DFT results

## Mg₂Pd₃O₈ [C2/m]
DFT-HSE06 results
calculated min. direct gap: 2.87 eV
calculated energy gap including spin-orbit interaction: 2.72 eV

## C₁₂H₁₀Cl₂NNaO₅ [P1̄]
r²SCAN with spin–orbit coupling results
energy separation of the spin-split valence bands: 0.00 meV
VB spin-splitting coefficient α: 0.00 eV Å
conduction-band spin splitting: 0.00 meV
k-linear conduction-band spin-splitting coefficient: 0.00 eV Å

## Y6Mg5In [Cmmm]
DFT-r2SCAN results
Y–Mg nearest-neighbor distance: 3.25 Å
Y–In nearest-neighbor distance: 3.28 Å

## CaPdP [P6̄m2]
DFT-r2SCAN results
perceptual lightness L*: 74
CIE a*: -11
b*: 9
chroma (C*_ab): 14

## La₆Mg₂₃Ir [Fm3̄m]
DFT-r2SCAN results
real part of the dielectric function at 633 nm: -16
imaginary part of the dielectric constant at a wavelength of 633 nm: 20

## TlAg(CO₃)₂ [R3̄]
DFT-r2SCAN results
EFG tensor eigenvalue V_zz for O: -11.8 ×10²¹ V/m²
asymmetry parameter of the electric field gradient at O: 0.99
unsigned quadrupole coupling constant (QCC) of O: 7.31 MHz
highest O NQR frequency: 1.94 MHz

## TbPdAs [Pnma]
DFT-r2SCAN results
number of electrons in occupied 4p states per As atom: 3.8
barycentre of the filled part of the As 4p band referenced to the Fermi energy: -3.83 eV

## CaPb2As2O6 [C2/m]
DFT-r2SCAN results
m_h* (4° from c*): 0.38 m0
valence-band hole effective mass at an angle of 4° to a: 2.6 m0
hole effective mass along b: 3.8 m0

## NaLiTi2O4 [P1]
r²SCAN+U shifted to the HSE06 gap results
refractive index n (λ → ∞): 2.09
high-frequency dielectric constant: 4.37
refractive index at a wavelength of 589 nm: 2.32
static electronic birefringence: 0.355
optical anisotropy Δn (589 nm): 0.745
energy at which direct absorption first reaches 1 per micrometre: 2.42 eV

## Tl₃Cd₂SbO₆ [C2/m]
DFT-r2SCAN results
Sb–O nearest-neighbor distance: 2.01 Å
Cd–O nearest-neighbor distance: 2.28 Å
Tl–O nearest-neighbor distance: 2.72 Å

## Hf3ZrN2 [P-3m1]
DFT-r2SCAN results
unscreened Drude plasma frequency ħω_p: 3.37 eV
lowest plasmon energy ħω_pl: 16.57 eV
solar absorptance α_s (opaque): 52 %
visible light transmittance of a 10 nm film: 30 %
width of the photon-energy range with hyperbolic dispersion: 0.00 eV
mean imaginary dielectric constant ε₂ due to interband transitions at wavelengths of 800 to 2500 nm: 19

## Ba₂TaNb₄O₉ [P4/mmm]
DFT-r2SCAN results
ΔH_f: -2.84 eV atom⁻¹

## YNi₆Ga₆ [Immm]
DFT-r2SCAN results
elastic stiffness constant C44: 57.1 GPa
elastic stiffness constant C55: 79.5 GPa
elastic stiffness constant C66: 62.4 GPa

## CaRh4In8 [I4/mmm]
DFT-r2SCAN results
maximum ρλ over the transport axes: 23.0 ×10⁻¹⁶ Ω m²

## Lu4Hf3O12 [P-1]
DFT-r2SCAN results
shear modulus: 86.7 GPa
Young's modulus E: 224 GPa
Poisson ratio (ν): 0.29
calculated density: 9.88 g/cm3
K: 180 GPa
universal anisotropy: 0.32

## C₁₂H₁₆S₂ [Pc]
r²SCAN+rVV10 results
electron effective mass: 3.70 m0

## NbS2 [R-3m]
r²SCAN+rVV10 results
Nb 4d partial density of states at the Fermi level per eV per Nb atom: 1.32
S 3p partial density of states at the Fermi level per eV per S atom: 0.24

## KAgPu₂S₄ [Cmcm]
DFT-r2SCAN results
calculated E_gap: 0.55 eV

## Cd₂ZnSe₃ [Imm2]
DFT-HSE06 results
calculated min. direct gap: 1.71 eV
calculated energy gap including spin-orbit interaction: 1.61 eV
experiment: Cd2ZnSe3 (alloy, P63mc): band gap = 1.99 eV (295 K, photoluminescence)

## Sc₅Fe₂Au [I4/mcm]
DFT-r2SCAN results
smallest iron–iron separation d_min: 2.24 Å
Sc–Fe nearest-neighbor distance: 2.76 Å
Sc–Au nearest-neighbor distance: 2.92 Å

## ordered BeSn₀.₅Ge₀.₅P₂ [I4̄]
DFT-r2SCAN results
m_e* (DOS): 0.68 m0
effective conduction band density of states (300 K): 1.4e+19 cm^-3
E_CB2 − E_CB1: 0.01 eV
hole eff. mass: 0.35 m0
hole DOS effective mass: 0.84 m0
valence band effective density of states N_v at 300 K: 1.9e+19 cm^-3

## Ba2In2SnBi4 [C2/m]
r²SCAN+rVV10 results
ε_2^inter(3 eV): 16
ε_2^inter(5 eV): 5.2

## Sr₃CrN₃ [Cmcm]
DFT-r2SCAN results
Cr–N nearest-neighbor distance: 1.75 Å
Sr–N nearest-neighbor distance: 2.54 Å

## Ag₅CuBr₈ [I4̄]
r²SCAN+U+rVV10 results
atomic volume: 25.6 Å³ per atom

## Ti2NiPt [Pmmn]
DFT-r2SCAN results
ε_2^inter(3 eV): 22
ε_2^inter(5 eV): 9.5

## TiCrFeAl [F4̄3m]
DFT-r2SCAN results
spontaneous magnetization: 0.66 T

## TaI₂Cl₂ [Immm]
r²SCAN+rVV10 results
average Ta Bader charge: 1.87 e
average I Bader charge: -0.35 e
average Cl Bader charge: -0.58 e

## Ba₂Sr₃Zn₂ [Cmmm]
DFT-r2SCAN results
perceptual lightness L*: 80
CIE a*: 0.00
b*: 10
chroma (C*_ab): 10

## Zr₄NS [I4₁md]
DFT-r2SCAN results
unscreened Drude plasma frequency ħω_p: 3.41 eV
minimum unscreened ħω_p over polarizations: 2.86 eV
lowest plasmon energy ħω_pl: 17.20 eV
solar absorptance α_s (opaque): 46 %
visible light transmittance of a 10 nm film: 24 %
width of the photon-energy range with hyperbolic dispersion: 0.00 eV

## BaMnFeAs2 [I-4m2]
DFT-r2SCAN results
magnetization M: 0.00 μ_B/atom

## RbCu₂MoBr₈ [P1̄]
DFT-HSE06 results
calculated E_gap: 1.30 eV

## Cu₃TiTe₂S₂ [Cmm2]
DFT-r2SCAN results
EFG tensor eigenvalue V_zz for Ti: 0.91 ×10²¹ V/m²
asymmetry parameter of the electric field gradient at Ti: 0.00
unsigned quadrupole coupling constant (QCC) of Ti: 5.46 MHz
highest Ti NQR frequency: 1.17 MHz
EFG tensor eigenvalue V_zz for Te: 26.5 ×10²¹ V/m²
asymmetry parameter of the electric field gradient at Te: 0.82